RuNi [P4/mmm, no. 123] by DFT-PBEsol -> product of resistivity and electron mean free path along the c direction 4.595 10⁻¹⁶ Ω m², mixing enthalpy (reference states: Ni and Ru, both in space group Fm-3m) 104.4 meV atom⁻¹
Ge7Si [P3m1, no. 156], Sb on the Si site (Sb_Si) (site 2 of 2), substituted fraction x = 1/6 by GFN1-xTB (tight binding) -> calculated ε(lowest unoccupied) − ε(highest occupied) 0.000 eV
Cd2SeTe [R3m] by HSE06@PBE -> calculated ε(lowest unoccupied) − ε(highest occupied) 1.020 eV
PtSnS4 [P2/m, no. 10], two-dimensional structure, 2-layer slab by vdW-DF-cx -> energy of cleavage 0.39 J/m²
Ti2MoAl [Fm-3m], neutral Mo-on-Al antisite, 32-atom cell, from the pure elements by MACE-MPA-0 (machine-learned potential) -> E_f 1.01 eV
IrNi3Ge2Si2 [I4mm, no. 107] by DFT-r2SCAN (remark: doubtful: the cell and its end members may not have kept one structure) -> energy of mixing ΔE_mix (reference states: Ni2GeSi and Ir2GeSi, both in space group Pmm2) -33.22 meV atom⁻¹
Sn3SiO8 [P2, no. 3] by DFT-r2SCAN -> mass density 6.609 g/cm³, average nearest-neighbor distance 1.895 Å, lattice constant a 4.574 Å, b-axis lattice constant 5.577 Å, lattice parameter c 5.048 Å, angle between the a and c axes of the conventional cell 91.77 degrees
AlBN2 [Cm, no. 8], (010) facet, 4.0 Å slab by DFT-r2SCAN -> specific surface energy 2.81 J/m²
Al6C3N2 [R-3m, no. 166], S on the N site (S_N), substituted fraction x = 1/6 by DFT-PBE (remark: doubtful: the moment doesn't fit the electron count, so bands are partly filled on this k-mesh) -> net spin magnetic moment per cell 0.630 μ_B, highest spin magnetic moment among all atomic sites 0.011 μ_B
NaCl-type barium monoselenide by DFT-PBEsol -> lattice constant a 6.558 Å; vs measured: a = 6.6 Å
orthorhombic ZnGeN2 [Pna21], (100) surface, 5.4 Å film by revPBE+D3(BJ) -> calculated minimum vertical band gap 1.655 eV; vs measured: bulk ZnGeN2 (Pna21): band gap = 3.42 eV (powder)
CGeSi6 [P3m1, no. 156], In on the Ge site (In_Ge), substituted fraction x = 1/4 by SevenNet-l3i5 (machine-learned potential) -> substitution energy 1.29 eV
PbInPd6 [P4/mmm, no. 123] by DFT-r2SCAN -> volume per atom 16.5 A^3/atom
α-Ga2O3 [R-3c], (0001) surface, 4.5 Å film by PBE0@PBE -> calculated band gap 4.67 eV; vs measured: bulk Ga2O3 (α, corundum, R-3c): band gap = 5.1 eV
BiAu2 [Fd-3m, no. 227] by optB86b-vdW (remark: doubtful) -> DOS near E_F (about ±0.4 eV) 0.230 states/eV per atom
TiHfNi2O6 [R3, no. 146] by LDA+U (remark: doubtful: it includes the strain energy of another functional's geometry) -> energy of mixing ΔE_mix (reference states: NiTiO3 and NiHfO3, both in space group R-3) 1.252 meV atom⁻¹
MoSeTe [Pm, no. 6] by optB88-vdW -> DOS near E_F (about ±0.4 eV) 0.349 states/eV per atom
GaInSSe [Cm, no. 8], two-dimensional structure, 2-layer slab by r2SCAN+D3(BJ) -> energy of cleavage 0.26 J/m²
TaTiGe2Si2 [F222, no. 22], (110) facet, 6.3 Å slab by DFT-PBEsol -> vacuum work function 4.62 eV
chalcopyrite copper gallium selenide by HSEsol -> calculated minimum vertical band gap 1.026 eV; vs measured: band gap = 1.7 eV (chalcopyrite, 298 K)
4H-CdI2 [P63mc], S substituting for I (site 1 of 2), 1 in 16 by PBE+D3(BJ) -> substitution energy 1.94 eV
wurtzite GaP [P63mc], (10-10) surface, 13.2 Å film by DFT (LDA) -> average nearest-neighbor distance 2.303 Å, film thickness t from the outermost nuclear positions 11.39 Å, minimum distance between any two atoms 2.232 Å
NiPtCo [Imm2, no. 44] by DFT-PBEsol -> calculated band gap 0.00 eV
B2 IrAl [Pm-3m] by DFT-PBE (remark: doubtful: it includes the strain energy of another functional's geometry) -> E_form -0.94 eV per atom; vs measured: formation enthalpy = -185.5 kJ/mol (powder, direct synthesis calorimetry)
Bi3SbSeTe5 [Cm, no. 8], two-dimensional structure, 1 monolayer by optB88-vdW -> average electron effective mass 0.11 mₑ
Ga5P2As3 [Cm, no. 8], (010) facet, 3.9 Å slab by revPBE -> ionization potential (IP) 5.15 eV
GaInCu2O4 [Pmma, no. 51], Hg on the Ga site (Hg_Ga), substituted fraction x = 1/4 by r2SCAN+rVV10 -> net spin magnetic moment per cell 1 μ_B, highest spin magnetic moment among all atomic sites 0.115 μ_B
wurtzite CdS [P63mc], (11-20) surface, 8.3 Å film by DFT-PBE (remark: doubtful: it includes the strain energy of another functional's geometry) -> specific surface energy 0.32 J/m²
2H-tin(IV) sulfide [P-3m1, no. 164] by PBE+D3(BJ) -> calculated minimum vertical band gap 1.641 eV; vs measured: smallest direct gap = 2.88 eV (CdI2 type, single crystal, forbidden direct transitions, optical absorption)
NiBr2 (nickel dibromide) [R-3m, no. 166], two-dimensional structure, 1 monolayer by PBE+D3(BJ) -> net magnetic moment μ 0.67 μB per atom
Hf3ZrS3Se5 [P3m1], Sc substituting for Hf (site 3 of 3), 1 in 9 by PBE+D3(BJ) -> calculated ε(lowest unoccupied) − ε(highest occupied) 0.000 eV
WTaSi4 [Cmmm, no. 65], neutral Si vacancy (V_Si) (next to 5 Si, 3 Ta and 2 W), 36-atom supercell, elemental reference states by DFT-r2SCAN -> E_f 3.05 eV